- MgZr2O5 (Cmcm), (001) surface, 15.6 Å film: PBE+rVV10L valence band maximum below the vacuum level 5.4 eV
- hexagonal H2CdO2: r2SCAN+D3(BJ) length of lattice vector a 3.512 angstrom, unit-cell parameter c 4.565 angstrom; vs lab value: a = 3.47 Å (brucite)
- ZrTiSi4 (F222), neutral Si vacancy (next to 9 Si, 2 Ti and 3 Zr), 36-atom cell, from the pure elements: PET-OMat-S (machine-learned potential) defect formation enthalpy ΔHf 2.1 eV
- η-AuSn4(001) surface (Ccce), 13.3 Å film: PBEsol N(E) within ~0.2 eV of EF 0.576 states/eV per atom
- hexagonal diamond Si (P63/mmc), neutral Li interstitial, 48-atom cell: PBEsol maximum atomic displacement in the host lattice 0.065 angstrom
- GeSnPCl (R3m), (11-20) surface, 3.9 Å film: PBE CBM depth below vacuum 3.7 eV
- SnSi3CGe3 (Cm), (010) surface, 5.8 Å film: PBE (remark: doubtful: it includes the strain energy of another functional's geometry) γ_surf 1.0 J/m²
- trigonal Au3AgIn(11-20) surface (P3m1), 9.2 Å film: PBE workfunction 4.6 eV
- GaSb-I(110) surface, 8.8 Å film: HSE06 CBM depth below vacuum 3.7 eV; vs lab value: electron affinity 4.06 eV (single crystal, (110) face, photoelectric threshold minus gap)
- yavapaiite-type BaMoP2O8: PW91 formation energy -2.4 eV/atom
- monoclinic Co10AgPd3 (Pm): LDA N(E) within ~0.4 eV of EF 1.112 states/eV per atom, spin polarization near the Fermi level -63.92 %, maximum spin magnetic moment on a single atom 1.738 μB
- InGa2As3 (Imm2): PBE length of lattice vector a 4.159 angstrom, length of lattice vector b 12.49 angstrom, unit-cell parameter c 5.903 angstrom, density 5.187 g/cm^3, mean distance to the closest neighbouring atom 2.515 angstrom, minimum atomic pair distance r_min 2.489 angstrom
- tetragonal BaPtSi3 (I4mm), Ca on the Ba site (Ca(Ba)), 1 in 5: PBEsol energy of substitution 0.0 eV
- trigonal InAl2P2As (P3m1): PBEsol effective mass of electrons 0.34 mₑ
- tetragonal Pb2ZrTiO6 (I4mm), Ga on the Pb site (Ga(Pb)), 1 in 6: PBE length of lattice vector a 5.565 angstrom, unit-cell parameter c 9.524 angstrom, average distance from the impurity site to the 4 nearest atoms 2.134 angstrom, change in average atomic volume 1.292 %
- alpha-LiAlO2(11-20) surface, 12.7 Å film: TPSS valence band maximum below the vacuum level 5.9 eV
- trigonal Ga6P3As2Sb (P3m1): PBE formation energy -0.3 eV/atom
- monoclinic Ni2GeSi(010) surface (P21/m), 5.1 Å film: PBEsol workfunction 4.7 eV
- Ba2LaTaO6 (C2/m), (010) surface, 6.1 Å film: PBEsol CBM depth below vacuum 1.6 eV
- Ag, (111)-oriented film, about 12 Å thick: PW91 workfunction 4.5 eV
- orthorhombic Sr3ZrHf2O9 (Cmmm): r²SCAN (remark: doubtful) hole effective mass (harmonic mean over directions) 1.257 mₑ
- monoclinic In3Al3P4As2 (Cm): PBEsol theoretical maximum gap around the Fermi energy 1.334 eV, theoretical highest occupied to lowest unoccupied eigenvalue gap 1.334 eV
- monoclinic GaNbS2Se2 (Pm), 2D form, 1 layer: r2SCAN+D3(BJ) mean distance to the closest neighbouring atom 2.390 angstrom, vertical height h between the lowest and highest atoms 3.134 angstrom, length of lattice vector a 3.543 angstrom, length of lattice vector b 6.494 angstrom
- tetragonal CoNiSi4(101) surface (P4/mmm), 6.2 Å film: PBEsol (remark: doubtful: the k-mesh, or the interpolation on it, may be too coarse) N(E) within ~0.2 eV of EF 0.222 states/eV per atom
- α-GeS, 2D form, 2 layers: HSE06@PBE valence band maximum below the vacuum level 5.2 eV; vs lab value: GeS (orthorhombic (GeS-type, Pnma)): ionisation energy 5.7 eV (photoemission)
- Na2ReI3Br3, 2D form: HSE06 CBM depth below vacuum 4.6 eV
- theta-Al2O3(110) surface, 11.3 Å film: LDA CBM depth below vacuum 3.0 eV; vs lab value: Al2O3 (amorphous): electron affinity 3 eV
- Al2In3GaSe6, 2D form: r²SCAN formation energy -0.7 eV/atom
- hexagonal HfZrC2(11-20) surface (P-6m2), 6.7 Å film: r²SCAN N(E) within ~0.2 eV of EF 0.453 states/eV per atom
- monoclinic PdPtTe2 (P21/m): rev-vdW-DF2 formation energy -0.2 eV/atom
- MoWGe2Si2 (I41md): PET-OMat-S (machine-learned potential) V/N 14 A^3/atom
- akimotoite (MgSiO3): PBE0@PBE theoretical electronic band gap 8.3 eV; vs lab value: MgSiO3 (enstatite, Pbca): band gap 8.8 eV (300 K, normal-incidence specular reflectance)